Calculated properties

Calculations on palmierite-type Ba3O8P2 with LDA yield a mean atomic volume of 13.8 A^3/atom. In experiments on Ba3O8P2 (R-3m), the volume is 14.54 Å³/atom (diffraction).
Calculations on a sheet of NbSSe3W with GFN1-xTB (tight binding) yield a near-Fermi-level density of states (DOS, window half-width ≈ 0.2 eV) of 0.720 states/eV per atom.
With PBE, we obtain for a sheet of ZrMoS4 an a-axis lattice constant of 3.350 Å, a b of 5.930 Å, a mean nearest-neighbor separation of 2.461 Å, a vertical distance between the top and bottom atoms of 3.188 Å, a minimum first-shell distance around S of 2.435 Å and a maximum first-shell S–neighbour separation r_max of 2.623 Å.
Calculations on trigonal AlCuNi in No. 156 with LDA yield a near-Fermi-level density of states (DOS, window half-width ≈ 0.2 eV) of 0.450 states/eV per atom.
With PBEsol, we obtain for tetragonal O10Sn3Ti2 in No. 136 (remark: doubtful: it includes the strain energy of another functional's geometry) a ΔE relative to the Cmm2 configuration of -5.693 meV atom⁻¹.
With r2SCAN, we obtain for cubic CuTa3 in No. 221 a mean atomic volume of 16.6 A^3/atom.
With PBEsol, we obtain for monoclinic O4SiSn in No. 4 (ε_biax = +1% in the (010) plane) (remark: doubtful) a reciprocal of the direction-averaged inverse hole effective mass of 4.629 mₑ.
With PBEsol, we obtain for anatase titanium(IV) oxide (ε_biax = +3% in the (001) plane) an out-of-plane strain ε_⊥ for the (001) orientation of -3.917 %.
With mBJ, we obtain for theta-aluminum(III) oxide a computed smallest direct gap of 6.803 eV. As measured, Al2O3 (corundum, R-3c) has a band gap of 9.1 eV (300 K, normal-incidence specular reflectance).
Calculations on monoclinic Ga2InN4Sc in No. 6 ([100] axis strained uniaxially by +3%) with PBEsol yield a computed smallest direct gap of 1.283 eV.
With PBE, we obtain for CuAu-ordered InGaP2 in P-4m2 (+2% biaxial strain in the (001) plane) an out-of-plane strain ε_⊥ for the (001) orientation of -1.907 %.
Calculations on rhombohedral Al4NiPt3 in No. 146 (ε_biax = +1% in the (0001) plane) with PBE yield a near-Fermi-level density of states (DOS, window half-width ≈ 0.2 eV) of 0.197 states/eV per atom.